{"formula": "PbLaAlO4", "sg": "I4mm", "xc": "r2SCAN", "elastic stiffness constant C33 [GPa]": 214.8, "elastic stiffness constant C44 [GPa]": 35.00, "Poisson's ratio (Voigt–Reuss–Hill average)": 0.342, "polycrystalline longitudinal elastic wave velocity vl [km s⁻¹]": 5.384, "aggregate shear-wave velocity VS [km s⁻¹]": 2.641, "Debye temperature (elastic) [K]": 376.2}
{"formula": "rutile magnesium fluoride", "case": "constrained to the FeF2 lattice", "xc": "PBEsol", "elastic stiffness constant C33 [GPa]": 129.5, "elastic stiffness constant C44 [GPa]": 47.22, "lab value": "unstrained MgF2 (P42/mnm): C33 205.3 GPa (298 K, ultrasonic pulse superposition), C44 56.7 GPa (298 K, ultrasonic pulse superposition)"}
{"formula": "ZrSeTe", "sg": "P3m1", "xc": "r²SCAN+rVV10", "elastic stiffness constant C33 [GPa]": 36.27, "elastic stiffness constant C44 [GPa]": 11.70, "Poisson's ratio (Voigt–Reuss–Hill average)": 0.217}
{"formula": "B2AlAsSb2", "sg": "P3m1", "xc": "PBEsol", "elastic stiffness constant C33 [GPa]": 206.7, "elastic stiffness constant C44 [GPa]": 50.47, "mh* (harmonic average over directions) [m_e]": 0.231}
{"formula": "wurtzite aluminum arsenide", "xc": "WC", "elastic stiffness constant C33 [GPa]": 147.4, "elastic stiffness constant C44 [GPa]": 30.85, "Poisson's ratio (Voigt–Reuss–Hill average)": 0.277, "empirically predicted hardness HV [GPa]": 5.733, "polycrystalline longitudinal elastic wave velocity vl [km s⁻¹]": 5.780, "aggregate shear-wave velocity VS [km s⁻¹]": 3.208, "lab value": "AlAs (F-43m): longitudinal speed of sound 5.7 km/s (approximate, derived from GaAs/AlAs superlattice line frequencies with elastic model, along growth axis, Raman folded acoustic phonons); AlAs (sphalerite, F-43m): microindentation hardness 500 kgf/mm² (50 g load); AlAs (zincblende, F-43m): Poisson's ratio 0.3"}
{"formula": "NaLaZr2O6", "sg": "P4/mmm", "xc": "PBE", "elastic stiffness constant C33 [GPa]": 314.1, "elastic stiffness constant C44 [GPa]": 56.23, "Poisson's ratio (Voigt–Reuss–Hill average)": 0.294, "polycrystalline longitudinal elastic wave velocity vl [km s⁻¹]": 7.048, "aggregate shear-wave velocity VS [km s⁻¹]": 3.809, "Debye temperature (elastic) [K]": 523.4}
{"formula": "zirconium(IV) sulfide", "sg": "P-3m1", "xc": "LDA", "elastic stiffness constant C33 [GPa]": 56.75, "elastic stiffness constant C44 [GPa]": 16.17, "Poisson's ratio (Voigt–Reuss–Hill average)": 0.217}
{"formula": "Pb2SeTe", "sg": "P4/mmm", "case": "at 1.5 GPa", "xc": "r2SCAN", "elastic stiffness constant C33 [GPa]": 137.6, "elastic stiffness constant C44 [GPa]": 15.92, "Poisson's ratio (Voigt–Reuss–Hill average)": 0.266, "polycrystalline longitudinal elastic wave velocity vl [km s⁻¹]": 3.338, "aggregate shear-wave velocity VS [km s⁻¹]": 1.885, "Debye temperature (elastic) [K]": 197.9}